DFT results

Calculations on GaCoRuV (P4mm, tetragonal) with GGA-PBEsol yield a longitudinal acoustic velocity (polycrystalline average) of 5.635 km s⁻¹, a speed of sound (shear waves, polycrystal) of 2.893 km s⁻¹ and an elastic-constant Debye temperature T_D of 416.6 K.
With GGA-PBEsol, we obtain for MnFe8Pd3 (Pmmm) a longitudinal acoustic velocity (polycrystalline average) of 5.544 km s⁻¹, a speed of sound (shear waves, polycrystal) of 2.720 km s⁻¹ and an elastic-constant Debye temperature T_D of 391.7 K.
With r²SCAN, we obtain for CdNi2Pd (P4/mmm, tetragonal) a longitudinal acoustic velocity (polycrystalline average) of 4.791 km s⁻¹, a speed of sound (shear waves, polycrystal) of 2.349 km s⁻¹ and an elastic-constant Debye temperature T_D of 327.1 K.
Calculations on Al6Zn6Y2Gd (Fmmm, orthorhombic) with GGA-PBEsol yield a longitudinal acoustic velocity (polycrystalline average) of 5.429 km s⁻¹, a speed of sound (shear waves, polycrystal) of 3.167 km s⁻¹ and an elastic-constant Debye temperature T_D of 399.7 K.
Calculations on AuSbAs (P2_13, cubic) with PET-OMAD-S (machine-learned potential) yield a longitudinal acoustic velocity (polycrystalline average) of 3.601 km s⁻¹, a speed of sound (shear waves, polycrystal) of 1.707 km s⁻¹ and an elastic-constant Debye temperature T_D of 203.3 K.
With r²SCAN, we obtain for RhFe2Cr (I4/mmm, tetragonal) (remark: doubtful) a longitudinal acoustic velocity (polycrystalline average) of 5.554 km s⁻¹, a speed of sound (shear waves, polycrystal) of 2.965 km s⁻¹ and an elastic-constant Debye temperature T_D of 419.7 K.
Calculations on Sn2Cu (Fm-3m, cubic) with vdW-DF-C09 yield a longitudinal acoustic velocity (polycrystalline average) of 3.297 km s⁻¹, a speed of sound (shear waves, polycrystal) of 1.075 km s⁻¹ and an elastic-constant Debye temperature T_D of 129.4 K.
Calculations on cubic MoBaO3 with SevenNet-l3i5 (machine-learned potential) yield a longitudinal acoustic velocity (polycrystalline average) of 5.366 km s⁻¹, a speed of sound (shear waves, polycrystal) of 2.167 km s⁻¹ and an elastic-constant Debye temperature T_D of 300.8 K.
Calculations on MoWNbTa (P4_222, tetragonal) with GGA-PBEsol yield a longitudinal acoustic velocity (polycrystalline average) of 5.098 km s⁻¹, a speed of sound (shear waves, polycrystal) of 2.501 km s⁻¹ and an elastic-constant Debye temperature T_D of 329.1 K.
Calculations on FeRhPd2 (P4/mmm) with r²SCAN yield a longitudinal acoustic velocity (polycrystalline average) of 5.388 km s⁻¹, a speed of sound (shear waves, polycrystal) of 2.811 km s⁻¹ and an elastic-constant Debye temperature T_D of 387.1 K.
As measured, Fe (Im-3m) has a longitudinal speed of sound of 5.95 km/s (polycrystal, 295 K) and a transverse speed of sound of 3224 m/s, or 3.224 km/s (293 K). As measured, Fe (α, bcc, Im-3m) has a Debye temperature of 467 K. With EAM (force field), we obtain for A15 Fe a longitudinal acoustic velocity (polycrystalline average) of 5.091 km s⁻¹, a speed of sound (shear waves, polycrystal) of 2.580 km s⁻¹ and an elastic-constant Debye temperature T_D of 379.6 K.
Calculations on PdSe2 (Pa-3, cubic) with GGA-PBEsol yield a longitudinal acoustic velocity (polycrystalline average) of 4.136 km s⁻¹, a speed of sound (shear waves, polycrystal) of 1.786 km s⁻¹ and an elastic-constant Debye temperature T_D of 223.6 K.